First-principles data

Ru-Zn compound RuZn2 (No. 141) | r²SCAN | reflectance (450 nm) 50 % | reflectance (550 nm) 46 % | reflectance (633 nm) 46 % | reflectance (650 nm) 46 %
calcium palladium arsenide CaPd3As (No. 74) | r²SCAN | permittivity at 633 nm (ε1) -3.9 | permittivity at 633 nm (ε2) 18
Pd-Pt-Bi compound Pd6PtBi2 (No. 12) | r²SCAN | colour CIELAB (L*) 81 | colour CIELAB (a*) 1 | colour CIELAB (b*) 3 | colour CIELAB (C*) 4
CsCu5Se3 (Pmma) | r²SCAN | volume 20.6 Å³ per atom [experimental value: volume = 20.49 Å³/atom (300 K, diffraction)]